Ga3PAsSb (P3m1), (11-20) surface, 8.1 Å film by LDA => CBM depth below vacuum 4.28 eV
wurtzite GaN, (10-10) face, 8.4 Å thick film by HSE06@PBE => calculated minimum vertical band gap 2.657 eV; vs measured: bulk GaN (P63mc): band gap 3.34 eV
Fe, film with its surfaces parallel to the (001) planes, ≈13-Å-thick layer by MS2 => calculated band gap 0.00 eV
Al4InGaSe6, sheet by HSE03 => calculated band gap 2.61 eV
Ge5Si2C (P3m1), (11-20) surface, 7.5 Å film by PBEsol => CBM depth below vacuum 4.51 eV
ordered HgS0.5Se0.5 (No. 156), neutral selenium-site vacancy, (0001) biaxial strain ε = -3%, 36-atom cell, relative to the pure elements by r2SCAN+D3(BJ) (remark: doubtful: it includes the strain energy of another functional's geometry) => E_f 1.42 eV
Zr2CN (No. 12), (010) face, 4.9 Å thick film by PBE => electron work function 3.18 eV
TaNbP2 (Pc) by PBEsol => E_form -1.06 eV atom⁻¹
TiO2-II (Pbcn), (001) surface, 4.9 Å film by PBE => surface energy γ 0.82 J m-2; vs measured: TiO2 (rutile, P42/mnm): mean surface energy 2.2 J/m² (calorimetry)
CoFe (No. 221), (110) face, 9.9 Å thick film by PBE => density of states within about 0.2 eV of the Fermi energy 0.620 states/eV per atom, spin polarization near the Fermi level -53.05 %, maximum atom-resolved spin moment 2.853 μ_B
wurtzite ZnO, (10-10) face, 11.2 Å thick film by HSE06@PBE => calculated band gap 2.56 eV; vs measured: bulk ZnO (adamantine, P63mc): band gap 3.3 eV (300 K)
HfNbZr2O8 (Fmm2), neutral H interstitial, 24-atom cell by PBEsol => maximum change in position of a host atom 0.688 Å